With GGA-PBE, we obtain for the (010) surface of PdTeSe [C2/m] (7.9 Å film) a nearest-neighbor distance averaged over all atoms of 2.538 Å, a vertical distance between the film's topmost and bottommost nuclei of 5.536 Å and a smallest interatomic separation of 2.455 Å.
With DFT-LDA, we obtain for Cd substituting for Ga (next to 1 As and 3 Sb) in InGa2SbAs2 [P3m1] (12.5% Cd) a near-Fermi-level density of states (DOS, window half-width ≈ 0.4 eV) of 0.122 states/eV per atom.
Calculations on a sheet of Janus PtSSe [P3m1] (2 layers) with r²SCAN (remark: doubtful) yield a VBM depth below vacuum of 5.95 eV.
Calculations on Cd2AsBr [P3m1] with GGA-PBEsol yield a calculated E$_{LUMO}$ − E$_{HOMO}$ of 0.000 eV.
With GGA-PBEsol, we obtain for the lead zirconium tin oxide PbZrSn$_2$O$_8$ [Cmm2] a formation energy per atom of -1.97 eV/atom.
Calculations on a (11$\bar{2}$0)-oriented surface of AlBN$_2$ [R3m] (5.7 Å slab) with HSE06@PBE yield a calculated E$_g$^dir of 4.128 eV.
With PBE+D3(BJ), we obtain for a substitutional silicon impurity at the iodine site ($\mathrm{Si_{I}}$) (site 4 of 4) in triclinic potassium iodate (12.5% Si-doped) a calculated max. energy gap near E$_F$ of 2.826 eV and a calculated E$_{LUMO}$ − E$_{HOMO}$ of 0.000 eV. In the lab, undoped KIO3 (P1) shows an optical gap of 4.02 eV (single crystal, 298 K, optical absorption edge).
Calculations on the (100) surface of YSc5N6 [C2/m] (14.6 Å film) with GGA-PBEsol yield a work function φ of 3.32 eV.
Calculations on Sc$_6$Ga$_2$BAl$_3$N$_{12}$ [P31m] with SevenNet-0 (machine-learned potential) yield an atomic volume of 12.2 Å³ per atom.
Calculations on the gallium aluminum nitride GaAl$_3$N$_4$ [P3m1] with PET-OMat-S (machine-learned potential) yield a formation energy per atom of -1.22 eV/atom.
With GGA-PBEsol, we obtain for ZIS [I4$_1$/amd] an a of 7.488 Å and a unit cell dimension c of 10.57 Å.
Calculations on a (110)-oriented surface of intermetallic MgZrRuIn [P4mm] (9.3 Å slab) with optB88-vdW yield a near-Fermi-level density of states (DOS, window half-width ≈ 0.2 eV) of 0.724 states/eV per atom.
With r2SCAN+D3(BJ)-ATM, we obtain for a (010)-oriented surface of AlAsN$_2$O [Cc] (5.8 Å slab) a conduction band minimum below the vacuum level of 4.17 eV.
With RPBE, we obtain for a (0001)-oriented surface of α-titanium [P6$_3$/mmc] (18.6 Å slab) a work function φ of 4.29 eV. As measured, it has a work function of 4.45 eV ((0001) face).
With GGA-PBE, we obtain for a substitutional oxygen impurity at the nitrogen site ($\mathrm{O_{N}}$) (next to 4 Al) in indium gallium aluminum nitride InGa$_3$Al$_2$N$_6$ [P3m1] (sublattice concentration 1/18) an a of 3.251 Å, a unit cell dimension c of 15.95 Å, a mean distance between the dopant and its 4 nearest neighbours of 2.023 Å and a per-atom volume change ΔV/V$_0$ of 0.904 %.
Calculations on MgZnSi2O6 [I222] with GGA-PBEsol yield an electron effective mass of 0.49 mₑ.
With r2SCAN+D3(BJ), we obtain for a sheet of CdI2-type MgI2 [P-3m1] (2 layers) a calculated band gap of 4.23 eV.
Calculations on a two-dimensional (2D) nanosheet of gallium selenide with GGA-PBEsol yield a VBM depth below vacuum of 5.88 eV.
With HSE, we obtain for WMoO6 [Amm2] a calculated E$_g$^dir of 1.897 eV.
Calculations on GaSBr [Pmmn] with rev-vdW-DF2 yield a formation energy per atom of -0.80 eV/atom.
With GGA-PBEsol, we obtain for a two-dimensional (2D) nanosheet of SnGeSe$_4$ a VBM depth below vacuum of 5.73 eV.
With GGA-PBE, we obtain for a neutral vacancy on the aluminum sublattice ($\mathrm{V_{Al}}$) (site 2 of 3) in GaAl$_3$B$_2$N$_6$ [Cm] (supercell of 36 atoms) an average outward relaxation of the first-neighbor shell around the defect of 0.095 Å and a max. displacement of host atoms of 0.217 Å.
With SCAN, we obtain for a (10$\bar{1}$0)-oriented surface of wurtzite aluminum nitride [P6$_3$mc] (10.8 Å slab) a VBM depth below vacuum of 5.87 eV. In the lab, AlN (P63mc) shows an ionisation energy of 9.5 eV (air-exposed epitaxial film, unchanged after sputter and anneal, synchrotron ARUPS).
Calculations on intermetallic CuInAl [Fmmm] with GGA-PBEsol yield a bulk modulus B of 92 GPa.
Calculations on a neutral germanium self-interstitial ($\mathrm{Ge_{i}}$) in GeSi$_2$N$_4$ [Pm] (supercell of 42 atoms) with GGA-PBEsol yield a max. displacement of host atoms of 0.326 Å.
Calculations on TiVO4 [P21] with WC yield a formation energy per atom of -2.84 eV/atom.
With GGA-PBE, we obtain for a (110)-oriented surface of γ''-iron mononitride (7.5 Å slab) a near-Fermi-level density of states (DOS, window half-width ≈ 0.2 eV) of 0.590 states/eV per atom.
Calculations on a (10$\bar{1}$1)-oriented surface of hcp copper [P6$_3$/mmc] (3.9 Å slab) with GGA-PBE yield a surface energy σ of 1.36 J m-2. In experiments on Cu (Fm-3m), the mean surface energy is 1.725 J/m².
With r²SCAN, we obtain for B substituting for C in LiC6 [Cmmm] (1 in 24) a near-Fermi-level density of states (DOS, window half-width ≈ 0.4 eV) of 0.138 states/eV per atom.
With r²SCAN, we obtain for neutral scandium on the indium site ($\mathrm{Sc_{In}}$) in scandium indium aluminum nitride Sc$_2$InAlN$_4$ [P2/m] (supercell of 32 atoms) an average outward relaxation of the first-neighbor shell around the defect of -0.041 Å and a max. displacement of host atoms of 0.050 Å.
With GGA-PBE, we obtain for the niobium tungsten oxide NbWO$_4$ [Cmmm] a bulk modulus B of 258 GPa.
With DFT-LDA, we obtain for Sn substituting for As in ilmenite-type LiAsO3 [R-3] (1 in 8) an a of 4.870 Å, a unit cell dimension c of 13.89 Å, a mean distance between the dopant and its 6 nearest neighbours of 2.039 Å and a per-atom volume change ΔV/V$_0$ of 2.747 %.